DFT results

[DFT-r2SCAN] In₈PtO₈ [Fm3̄m, #225]: calculated smallest direct band-gap energy Eg,dir = 1.17 eV
[DFT-r2SCAN] Sn₂Pd [Fm3̄m, #225]: calculated VBM–CBM gap = 0.00 eV [expt.: Sn2Pd (I41/acd): band gap 0 eV (a metal, no gap)]
[our DFT code (PBEsol)] GaN: GaN with 1 C added and 2 N removed, in charge state −1, structure 8e8b14: E_rel (start = 0) = 0.00 eV
[our DFT code (rVV10)] Mg2(difluoroterephthalate)(difluoroterephthalate)(dabco): binding energy Eb of adsorbed CF₄ = 26.5 kJ mol⁻¹, binding energy Eb of adsorbed CHF₃ = 37.3 kJ mol⁻¹, largest included sphere diameter = 9.19 Å, maximum diameter of a sphere that can diffuse through = 7.5 Å
[VASP (PBEsol with hybrid band edges)] hexagonal 4H-SiC with Ga at a doping level of 10^20.15 cm⁻³ (growth conditions: 1600 °C, anion share 1): supersaturation Δμ = 1.10 eV
[our DFT code (PBEsol)] SiC: 4H-SiC with 2 N added and 3 C removed, in charge state +2, structure 80286e: E_rel (start = 0) = 0.06 eV
[DFT-r2SCAN] AlPtMg [Pnma, #62]: average volume per atom = 16.7 Å³ per atom
[DFT-r2SCAN] CuAcC [C2/m, #12]: average volume per atom = 20.9 Å³ per atom